According to PBE, ordered KI0.5Br0.5 in R-3m, No. 166 has an average volume per atom of 41.8 Å^3/atom.
At the r2SCAN level, Ho6RuAu2 in P-62m, No. 189 shows an average volume per atom of 24.9 Å^3/atom.
According to r2SCAN+rVV10, NaAcTe2 in Fm-3m, No. 225 has an average volume per atom of 31.9 Å^3/atom.
According to optB86b-vdW, NaHF2 in P63/mmc, No. 194 has an average volume per atom of 14.1 Å^3/atom. When NaHF2 (R-3m) is measured, the volume is 11.98 Å³/atom (diffraction).